DFT results

HSE03 predicts that orthorhombic CaSn$_{2}$Te$_{3}$ [Immm, #71] has a computed smallest direct gap of 0.930 eV.

r2SCAN meta-GGA predicts that neutral Cu on the Ni site (site 3 of 3) in tetragonal Y$_{2}$Ni$_{4}$CuP$_{3}$ [P-4m2, #115] (40 atoms per supercell) has a density of states within about 0.4 eV of the Fermi level of 0.502 states/eV per atom.

In the lab, V3Se4 (C2/m) shows a = 13.247, b = 3.463, c = 6.204 Å (single crystal, single-crystal structure refinement, on the paper's own axes). DFT (PBEsol) predicts that monoclinic V$_{3}$Se$_{4}$ [C2/m, #12] (remark: not the ground state) has a lattice constant a of 13.06 Å, a lattice constant b of 3.334 Å, a lattice constant c of 6.085 Å, a density of 6.518 g/cm³, a mean distance to the nearest neighbour of 2.456 Å and a β of the conventional cell of 115.6 °.

vdW-DF2 gives RhPtGe [F-43m] a density of states within about 0.4 eV of the Fermi level of 0.455 states/eV per atom.

SCAN+rVV10 predicts that the (010) surface of monoclinic RhAsP [P2$_{1}$/c, #14] (d$_{slab}$ = 11.8 Å) has an ionization potential of 5.09 eV.

DFT (PBEsol) predicts that a neutral O-site vacancy (site 4 of 4) in orthorhombic barium indium oxide (Ba$_{2}$In$_{2}$O$_{5}$) [Pmm2, #25] (supercell size: 36 atoms, reference: pure elements) has a formation energy of 2.65 eV.

DFT (PBEsol) predicts that a neutral Au-site vacancy in trigonal AuAg$_{2}$In [P-3m1, #164] (supercell size: 36 atoms, reference: pure elements) has a formation energy of 0.98 eV.

optB88-vdW predicts that orthorhombic Ba$_{2}$SrPd [Immm, #71] has a density of states within about 0.4 eV of the Fermi level of 0.685 states/eV per atom.